DFT results

With DFT (PBE), we obtain for Pb2NbZrO6 (Fm-3m) (+0.5% uniaxial strain along [110]) a calculated band gap Eg of 0.0 eV.
Experimentally, unstrained LaLuO3 (perovskite, Pnma) has an optical gap of 5.6 eV. Calculations on LaLuO3 (P3m1) ((0001) in-plane biaxial strain of +1%) with WC yield a calculated band gap Eg of 4.0 eV.
With HSE06@PBE, we obtain for HfSn3S8 (R-3m) a calculated band gap Eg of 1.5 eV.
With DFT-LDA, we obtain for PdFe3 (Cmmm) a calculated band gap Eg of 0.0 eV.
With WC, we obtain for CdHgBe2S4 (P3m1) (uniaxially strained by -0.75% along [0001]) a calculated band gap Eg of 0.9 eV.
In experiments on CuCo2S4 (Fd-3m) at ambient pressure, the band gap is 0 eV (a metal, no gap). With DFT (PBEsol), we obtain for CuCo2S4 (Fd-3m) (at 10 GPa) a calculated band gap Eg of 0.0 eV.
With DFT-LDA, we obtain for ordered Ge0.375Si0.625 (Amm2) a calculated band gap Eg of 0.4 eV.
Calculations on ZnCdO2 (P4/mmm) with RPBE yield a calculated band gap Eg of 0.0 eV.
Calculations on PdSi2 (I4/mcm) with DFT (PBEsol) yield a calculated band gap Eg of 0.0 eV.
Calculations on KTaO2S (P4/mmm) (at 5 GPa) with GW (G0W0@PBE) yield a calculated band gap Eg of 1.6 eV.
When ZnTe (F-43m) is measured, the band gap is 2.3 eV (bulk). Calculations on ZnTe (F-43m) with DFT (PBEsol) yield a calculated band gap Eg of 1.2 eV.
Calculations on Ag2TaNbO6 (C2) (keeping the Na2TaNbO6 lattice) with r2SCAN+rVV10 yield a calculated band gap Eg of 2.2 eV.
With PBE0@PBE, we obtain for ordered Ge0.5Si0.5O2 (F-43m) a calculated band gap Eg of 7.0 eV.
With PBE0@PBE, we obtain for a sheet of ZrS2 (+1.5% uniaxial strain along a shortest lattice vector, other dimensions held) a calculated band gap Eg of 2.9 eV.
Calculations on B2 LuIr (Pm-3m) with LDA (VWN) yield a calculated band gap Eg of 0.0 eV.
With DFT (PBE), we obtain for MoZrN2 (P-6m2) (keeping the HfZrN2 lattice) a calculated band gap Eg of 0.0 eV.
Calculations on KLaHf2O6 (Pmm2) with HSE06 hybrid DFT yield a calculated band gap Eg of 5.1 eV.
Calculations on Nb2S5 (I4/mmm) with RPBE yield a calculated band gap Eg of 0.0 eV.
With r2SCAN meta-GGA, we obtain for Li2SbNbO6 (R-3) (uniaxially strained by +1% along [11-20]) a calculated band gap Eg of 3.3 eV.
Calculations on SrCd2As2 (P-3m1) with HSE03 yield a calculated band gap Eg of 0.7 eV.
Calculations on As2S2Te (I41md) with HSE06@PBE yield a calculated band gap Eg of 2.0 eV.
Calculations on Ga2AlAs3 (Imm2) (uniaxially strained by +3% along [010]) with revPBE yield a calculated band gap Eg of 0.4 eV.
With DFT (PBE), we obtain for CdHgZn2S4 (P3m1) (P3m1 ordering, 20% unlike pairs) a calculated band gap Eg of 0.8 eV.
In the lab, unstrained SiSe2 (phase not stated) shows a band gap of 2.4 eV. With PBE0, we obtain for SiSe2 (Ibam) (keeping the SiS2 lattice) a calculated band gap Eg of 2.7 eV.